Calculated properties

Ba2 Fe1 O6 Ru1 in Fm-3m; DFT (PBEsol) (remark: not the ground state); largest spin moment on one atom 3.496 μB
Ag2 Ge1 Si1 Sr1(1 0 0) surface in I4mm, film 6.6 angstroms in thickness; vdW-DF2; work function 4.16 eV
CdZnTe2 in P-4m2; DD-RSH-CAM; calculated widest gap near the Fermi level 2.021 eV; calculated gap between filled and empty levels 2.021 eV
Mg2 Se2 Te3 Zn3(11-20) surface in R3m, film 6.4 angstroms in thickness; r2SCAN meta-GGA; surface energy 0.37 J/m2
Cd5 S1 Se4(1 0 0) surface in I-4, film 9.5 angstroms in thickness; r2SCAN meta-GGA; ionization energy 5.79 eV
Ag3 Mn1 S4(1 0 0) surface in I-42m, film 5.6 angstroms in thickness; HSE06 hybrid DFT; largest spin moment on one atom 3.095 μB
Ga1 Pt1 Si1, (101) surface slab, thickness ≈ 10 Å, indices referred to the ordered cell, Sn substituted for the outermost Ga; DFT (PBEsol); mean distance to the nearest neighbour 2.488 Å; height between the outermost atoms 8.974 Å; distance from a replaced site to the nearest atom of the rest of the film 2.709 Å
Ba3 Ge2 Pt8 Sb6 Sr1 in Fmm2; DFT (PBEsol) (remark: doubtful: the cell and its end members may not have kept one structure); energy of mixing from Ba2Pt4GeSb3 and Sr2Pt4GeSb3 in the P-4m2 structure -0.343 meV/atom
Ga1 O4 Rh1(1 1 0) surface in I4_1md, film 11.2 angstroms in thickness; HISS (remark: doubtful); calculated band gap 0.23 eV
C5 Hf2 W1 Zr2 in R3m; DFT (PBEsol); density of states within about 0.4 eV of the Fermi level 0.229 states/eV per atom
Ti8AgPdZn2 in I4/mmm; DFT (PBEsol); volume 15.9 Å³/atom
F6 In1 Mo1 Zn1(11-20) surface in P312, film 11.0 angstroms in thickness; r²SCAN+rVV10; largest spin moment on one atom 1.952 μB
Ag1 Cu2 Y3 in P4/mmm; N12; density of states within about 0.2 eV of the Fermi level 0.590 states/eV per atom
Al2 Mg1 Se4 in I-42m; r2SCAN meta-GGA; lattice constant a 5.462 Å; lattice constant c 11.87 Å
Cu1 Er1 Ge1(11-20) surface in P6_3mc, film 4.2 angstroms in thickness; DFT (PBEsol); net magnetic moment 0.87 μB/atom
MgCdPt4Ga2 in Cmmm; PET-MAD-S 1.6 (machine-learned potential) (remark: doubtful: the cell is unstable against strain in DFT); bulk modulus 155 GPa
Co1 Rh1 in C2/m; MACE-MPA-0 (machine-learned potential); shear modulus (Hill average) 111.5 GPa; Young's modulus (Hill average) 286.0 GPa; Poisson's ratio (Hill average) 0.283; longitudinal speed of sound in a polycrystal 5.941 km/s; transverse speed of sound in a polycrystal 3.268 km/s; elastic Debye temperature 462.7 K
Ge1 S2 Se2 Sn1 in P3m1, P_Se (next to 3 Ge), substitution level 1/8; rVV10 (remark: doubtful: the moment doesn't fit the electron count, so bands are partly filled on this k-mesh); net spin moment of the cell 0.561 μB; largest spin moment on one atom 0.191 μB
Ti4IrCu in P4/mmm; SevenNet-l3i5 (machine-learned potential); bulk modulus 141 GPa
Ga2 S1 Sb2 Se5 in Cm; HSE06+D3(BJ); calculated band gap 0.65 eV
Ta3NbV6Si6 in Amm2; r2SCAN meta-GGA; density of states within about 0.4 eV of the Fermi level 0.612 states/eV per atom
Al7 As4 Ga1 P4 in P1, neutral As_P (site 3 of 4), supercell of 32 atoms; HSE06 hybrid DFT; calculated widest gap near the Fermi level 2.028 eV; calculated gap between filled and empty levels 2.028 eV
As2 Mg1 Pd7 Te2 in I4/mmm, Se_Te, substitution level 1/4; r2SCAN meta-GGA; lattice constant a 3.920 Å; lattice constant c 29.33 Å; mean distance from the doped site to its 5 nearest neighbours 2.743 Å; change in volume per atom -1.262 %
Ca5 Sb3 in P6_3/mcm; r²SCAN+SOC; density of states within about 0.4 eV of the Fermi level 0.263 states/eV per atom
Ag5 Ir1 Sc6 in C2/m, neutral Sc_Ag (site 2 of 3), 36-atom host supercell, chemical potentials taken from the elemental phases; optPBE-vdW (remark: doubtful: it includes the strain energy of another functional's geometry); formation energy 1.27 eV
Bi1 Ru3 Sb1 Ti2 in Cm; DFT (PBEsol) (remark: doubtful: the gap is so narrow that the bands may be inverted); mean electron effective mass 0.65 m_e
S1 Se7 Zn8 in P3m1, neutral V_Zn (site 8 of 8), 48-atom host supercell, chemical potentials taken from the elemental phases; r2SCAN meta-GGA; formation energy 4.16 eV
BaCaNi2Si2 in P4mm, K substituting for Ba, 1 in 4; PBEsol+DMFT; largest lasting moment of a d shell in the paramagnet 0.053 μB; largest instantaneous moment of a d shell 0.969 μB
Ta2RhAl3 in P63/mmc, V substituting for Ta, 1 in 12; r²SCAN+SOC (remark: doubtful: it includes the strain energy of another functional's geometry); substitution energy 0.70 eV
epsilon-InSe in P-6m2, Mg substituting for Se (site 1 of 2), 1 in 16; DD-RSH-CAM; calculated widest gap near the Fermi level 0.553 eV; vs measured: undoped InSe (P-6m2): band gap = 1.31 eV (4 K, near-band-edge photoluminescence peak)
C1 Nb2 in P-3m1, Mg_Nb, substitution level 1/18; DFT (PBEsol); density of states within about 0.4 eV of the Fermi level 0.516 states/eV per atom
C4 O1 Ti5 in R-3m, Cl_C (site 1 of 2), substitution level 1/16; r2SCAN meta-GGA; lattice constant a 3.081 Å; lattice constant c 37.76 Å; mean distance from the doped site to its 6 nearest neighbours 2.399 Å; change in volume per atom 2.384 %